Computed values

* In2SrSe4 in I422, #97: BEEF-vdW volume 31.1 Å³ per atom
* gallium niobate in C2/m, #12: DFT (r2SCAN) volume 12.4 Å³ per atom; vs experiment: GaNbO4 (C2): volume = 12.59 Å³/atom (diffraction)
* La2InGaO6 in R-3: DFT-PBEsol volume 12.8 Å³ per atom
* Zn2Zr3Sc2 in R3m, #160: DFT (r2SCAN) volume 20.7 Å³ per atom
* Mg3CaGe8 in R-3m, #166: MACE-MPA-0 (machine-learned potential) volume 21.9 Å³ per atom
* L12 titanium trialuminide, -0.5% uniaxial strain along [110]: revTPSS volume 15.3 Å³ per atom
* MoAl2Ba3O9 in P-3m1, #164, at 6 GPa: B3LYP+SOC volume 12.2 Å³ per atom
* Hg3BeSe2Te2 in Cmm2, #35: DFT-PBEsol volume 28.2 Å³ per atom
* AuIn3Sb4 in I-42m, #121: PET-OMAD-S (machine-learned potential) volume 33.0 Å³ per atom
* Au3Zr2 in P4/nmm, #129: hybrid DFT (HSE06) volume 19.1 Å³ per atom
* Ba2V2Se2OF2 in I4/mmm: DFT-PBEsol (remark: not the ground state; doubtful: it relaxed to a cell whose proportions differ from the given one's by over 8%) volume 17.8 Å³ per atom
* Pt4MoV in Pmmm, #47: hybrid DFT (HSE06) volume 14.6 Å³ per atom
* Mn2AlB2 MAB phase in Cmmm, +2% uniaxial strain along [100]: PET-OMat-S (machine-learned potential) volume 9.1 Å³ per atom; vs experiment: unstrained Mn2AlB2 (Cmmm): volume = 9.35 Å³/atom (diffraction)
* Ga2Ir in Fm-3m, #225: DFT (r2SCAN) volume 16.9 Å³ per atom; vs experiment: Ga2Ir (Cmcm): volume = 15.32 Å³/atom (diffraction)
* Ca3La2 in R-3m, at 2 GPa: hybrid DFT (HSE06) volume 38.3 Å³ per atom
* CoRuTa in P63/mmc, #194, at 3 GPa: r2SCAN+rVV10 volume 13.4 Å³ per atom